Simulation summary

| formula | space group | system | expt. | method | remark | calculated energy gap [eV] |
|---|---|---|---|---|---|---|
| NiCu3 | Cmmm, orthorhombic | - | Cu0.75Ni0.25 (alloy, Fm-3m): band gap = 0 eV (metallic, no gap) | HISS | - | 0.00 |
| ilmenite-type MgGeO3 | R-3, rhombohedral | +1.5% (10-10) biaxial strain | unstrained MgGeO3 (Pbca): optical gap = 5.68 eV (polycrystal, 295 K, diffuse reflectance) | PBEsol | - | 3.70 |
| Co4N | Pm-3m | +2% uniaxial strain along [111], other dimensions held | - | WC | - | 0.00 |
| ordered Ba0.5Ca0.5Se | P63/mmc, hexagonal | lattice fixed to that of BaCaS2 | - | PBEsol | - | 1.33 |
| KSnH | Ama2, orthorhombic | -3% (001) biaxial strain | - | N12-SX | doubtful: the cells may differ in a second way, such as a distortion that only some of them made, so their differences needn't come from the stated change | 1.42 |
| ZrPtZn | Cmcm, orthorhombic | - | - | HSE06 | - | 0.00 |
| HgTe | F-43m | at 8 GPa | HgTe (F-43m) at ambient pressure: band gap = 0.0 eV (300 K) | HSE06 | - | 0.37 |
| TaMn | Pm-3m, cubic | - | - | HSE06 | - | 0.00 |
| thortveitite-type Sc2Si2O7 | - | +2.4% (001) biaxial strain | - | optB88-vdW | - | 4.21 |
| GaAlNAs | R3m, rhombohedral | under +3.6% shear between [0001] and [11-20] | - | PBEsol | - | 0.00 |
| chalcopyrite ZnSiN2 | - | +1% (110) biaxial strain | - | LDA | - | 3.23 |
| Ti2ZnSi | P4/mmm, tetragonal | - | - | HSE06 | - | 0.00 |
| TiPdGe | P-62m, hexagonal | -0.5% uniaxial strain parallel to [11-20] | - | HSE06 | - | 0.00 |
| infinite-layer LaNiO2 | - | -2% (100) biaxial strain | - | WC | - | 0.00 |
| Cd6Te5Se | Cm, monoclinic | +1.5% (010) biaxial strain | - | HSE06 | - | 1.22 |
| LiLuAg2P2 | P-3m1, trigonal | - | - | vdW-DF2 | - | 0.27 |
| MgZnSi2P4 | I-4 | - | - | HSE06 | - | 2.04 |
| YIn2S3 | P-3m1 | on the lattice of YSc2S3 | - | LDA | - | 0.00 |
| Mg2Al2S3Te2 | P-3m1 | - | - | r2SCAN | - | 2.68 |
| In4N2PSb | Cm, monoclinic | - | - | HSE06 | - | 0.00 |
| Cu2CdSnS2Se2 | C2 | -0.75% biaxial strain in the (001) plane | - | M06-2X | - | 3.69 |
| Ga2AlP3 | I-4m2, tetragonal | -0.75% (001) biaxial strain | - | HSE06 | - | 2.22 |
| ordered Ta0.5Nb0.5As2 | Cm, monoclinic | [001] axis strained by +3%, remaining dimensions unchanged | - | GAM | - | 0.00 |
| Be2CdZn2S5 | R3m, rhombohedral | ε_biax = +3% in the (11-20) plane, all other strains zero | - | M06-SX | - | 3.04 |
| SrSiN2 | I-42d | on the lattice of SrGeN2 | unstrained SrSiN2 (P21/c): band gap = 4.2 eV (powder, diffuse reflectance) | HSE06 | - | 4.32 |
| Mg2KInS4 | I-42m | on the lattice of Mg2AgInS4 | - | LDA+SOC | - | 2.45 |
| SiO2 | R32 | - | SiO2 (quartz, P3121): band gap = 9.0 eV (approximate) | HSE06 | - | 7.47 |
| Lu2Sn | P63/mmc, hexagonal | - | - | r2SCAN | - | 0.00 |
| ordered Mg0.5Hg0.5GeAs2 | I-4, tetragonal | -2.4% uniaxial strain parallel to [001] | - | LDA | - | 0.00 |
| YGaO2S | P4mm, tetragonal | - | - | vdW-DF3-opt2 | - | 1.83 |
| AuAg2Sn2Sb | R-3m, rhombohedral | - | - | LDA | - | 0.00 |
| ordered MgS0.6Te0.4 | I-4m2, tetragonal | - | - | r2SCANh | - | 3.07 |